First-principles data

Al5InN6 [P4/mmm] by PET-OMAD-S (machine-learned potential) -> E_form -1.0 eV/atom
cubic perovskite PbTiO3, Pm-3m starting model by rVV10 -> E_form -2.5 eV/atom [expt.: PbTiO3 (macedonite, P4mm): formation enthalpy = -1198.7 kJ/mol (298.15 K)]
TaW4 [R-3m] by SCAN (remark: doubtful: it includes the strain energy of another functional's geometry) -> E_form -0.1 eV/atom
Pt2Al [P63/mmc] by PBEsol -> E_form -0.8 eV/atom [expt.: Pt2Al (Pmma): formation enthalpy = -264 kJ/mol (quoted from the de Boer 1988 and Pretorius 1991 compilations)]
GaAlNP [R3m] by PBE -> E_form -0.2 eV/atom
NdCr4P2 [P42/mnm] by PBE -> E_form -0.5 eV/atom
Cu6P3As [R-3m] by PET-OMAD-S (machine-learned potential) -> E_form 0.1 eV/atom
LaAlO3 [C2/m] by PBE -> E_form -2.9 eV/atom [expt.: LaAlO3 (perovskite, R-3c): formation enthalpy = -1801.6 kJ/mol, or -3.7345 eV/atom (298 K)]
Nb6Ni16Si7 [Fm-3m] by PBE -> E_form -0.6 eV/atom
Ta3Nb3Si2 [R32] by PBEsol -> E_form -0.4 eV/atom
CuInSn2O6 [R3] by r²SCAN (remark: doubtful: it includes the strain energy of another functional's geometry) -> E_form -1.5 eV/atom
Zr4CBi4 [I4/mmm] by PET-OMAD-S (machine-learned potential) -> E_form 0.2 eV/atom
YGa2AlN4 [Pm] by MACE-MPA-0 (machine-learned potential) -> E_form -0.9 eV/atom
B3P2As [Imm2] by PBEsol+D3(BJ) (remark: doubtful: it includes the strain energy of another functional's geometry) -> E_form -0.3 eV/atom
ordered Bi2Se1.5Te1.5 [C2/m] by rev-vdW-DF2 -> E_form -0.3 eV/atom
Li2VTe2 [P-4m2] by rSCAN (remark: doubtful: it includes the strain energy of another functional's geometry) -> E_form -0.8 eV/atom